DFT-PBEsol gives Mo<sub>2</sub>Co<sub>2</sub>Ni [I4/mmm] (biaxially strained by +0.75% in the (110) plane) a volume of 12.4 Å^3/atom.
DFT-PBEsol gives TiCoNi<sub>2</sub>Si<sub>8</sub> [Cmmm] a DOS near E<sub>F</sub> (about ±0.4 eV) of 0.377 states/eV per atom.
CHGNet 0.3.0 (machine-learned potential) gives delafossite ScCuO<sub>2</sub> [R-3m] (pressurized to 6 GPa) a volume of 12.4 Å^3/atom. As measured, ScCuO2 (R-3m) at ambient pressure has a volume of 12.75 Å³/atom (diffraction).
DFT-PBEsol gives GeSi<sub>3</sub>O<sub>8</sub> [Pmmm] (-1% axial strain in the [001] direction) a d<sub>max</sub> from Ge to its first coordination shell of 1.871 Å and a mean strain normal to the load axis of 0.100 %.
DFT-PBEsol gives SrMnO<sub>3</sub> [C222<sub>1</sub>] (remark: not the ground state) a magnetization M of 0.60 μB per atom.
DFT-PBEsol gives YSc<sub>2</sub>AlN<sub>4</sub> [I-4m2] a formation energy from the elements of -1.65 eV per atom.
DFT-PBEsol predicts that a sheet of GaSe has a cell length a of 3.753 Å, a mean distance to the closest neighbouring atom of 2.455 Å and a thickness between the outermost atoms of 4.811 Å.
DFT-PBE predicts that Fe<sub>2</sub>Co<sub>2</sub>PtNi<sub>3</sub> [Pmm2] has a d<sub>max</sub> from Pt to its first coordination shell of 2.615 Å.
DFT (LDA) gives LiGaS<sub>2</sub> [P3m1] a min. optical phonon freq. at Γ (imag. as negative) of 75.70 cm^-1.
PET-MAD-S 1.6 (machine-learned potential) predicts that InBSb<sub>2</sub> [R3m] has a G<sub>Hill</sub> of 28.34 GPa, a Hill-averaged Young's modulus of 72.16 GPa, a C<sub>11</sub> of 78.53 GPa, a C<sub>12</sub> of 24.89 GPa, a C<sub>13</sub> of 39.56 GPa and a C<sub>33</sub> of 136.5 GPa.
HSE06@PBE gives a sheet of Bi3SbTe6 (+2.4% uniaxial strain along a shortest lattice vector, other dimensions held) an IP of 5.60 eV.
DFT-PBEsol gives Pb3Sn2S2Se3 [R3m] a volume of 26.4 Å^3/atom.
DFT-PBE gives Zn<sub>2</sub>HfPbO<sub>6</sub> [R3] a formation energy from the elements of -1.79 eV per atom.
DFT-PBEsol gives argutite (GeO<sub>2</sub>) (pressurized to 12 GPa) a cell length a of 4.341 Å, a lattice parameter c of 2.863 Å, a crystal density of 6.440 g/cm^3, a mean distance to the closest neighbouring atom of 1.867 Å, a shortest Ge nearest-neighbour distance of 1.867 Å and a d<sub>max</sub> from Ge to its first coordination shell of 1.871 Å. Measurements on GeO2 (P42/mnm) at ambient pressure find a = 4.396 Å (298 K, X-ray powder diffraction). Measurements on GeO2 (α, tetragonal, P42/mnm) at ambient pressure find a density of 6.239 g/cm³ (293 K).
B3PW91 gives Cd3HgS3Se [Pm] (+1.5% uniaxial strain along [001]) a calculated E<sub>gap</sub> of 1.56 eV.
DFT-PBE gives CoNiSi<sub>4</sub> [P4/mmm] (biaxially strained by +1% in the (001) plane) a DOS near E<sub>F</sub> (about ±0.2 eV) of 0.198 states/eV per atom, a ΔE vs. the undeformed cell of 1.396 meV/atom and a mean in-plane stress σ<sub>∥</sub> (positive = tensile) of 1.941 GPa.
DFT-PBEsol gives Li<sub>2</sub>Sn<sub>2</sub>O<sub>5</sub> [Ccc2] (+1% axial strain in the [010] direction) (remark: doubtful) a m<sub>h</sub>* (harmonic average over directions) of 3.314 m0.
PBE+D3(BJ) predicts that CuAlI<sub>3</sub>Br [Cm] (pressurized to 0.5 GPa) has a (V − V<sub>0</sub>)/V<sub>0</sub> of -2.533 %.
DFT-PBEsol gives TiSiC<sub>2</sub> [P6<sub>3</sub>mc] (biaxially strained by +3% in the (0001) plane) a min. optical phonon freq. at Γ (imag. as negative) of 98.26 cm^-1.
SevenNet-0 (machine-learned potential) gives B1 ScSb (+1% axial strain in the [001] direction) a volume of 26.0 Å^3/atom. Experimentally, unstrained ScSb (Fm-3m) has a volume of 25.05 Å³/atom (diffraction).
DFT (r2SCAN) predicts that Co3Ni3Sn4TeS3 [Cm] (-1.6% uniaxial strain along [010]) has a DOS near E<sub>F</sub> (about ±0.4 eV) of 0.595 states/eV per atom.
DFT-PBE predicts that CuTlC<sub>2</sub>O<sub>6</sub> [R-3] has a DOS near E<sub>F</sub> (about ±0.2 eV) of 0.423 states/eV per atom and a spin polarisation of the electronic states near the Fermi level of -62.04 %.
rev-vdW-DF2 gives Hf<sub>2</sub>ZrSe<sub>4</sub>Te<sub>2</sub> [P3m1] (biaxially strained by -1% in the (0001) plane) a DOS near E<sub>F</sub> (about ±0.2 eV) of 0.228 states/eV per atom, a ΔE vs. the undeformed cell of 2.127 meV/atom and a mean in-plane stress σ<sub>∥</sub> (positive = tensile) of -1.261 GPa.
HSE06@PBE gives Pb2HfSnO6 [Pmm2] (+1.6% uniaxial strain along [100]) a calculated E<sub>gap</sub> of 3.48 eV.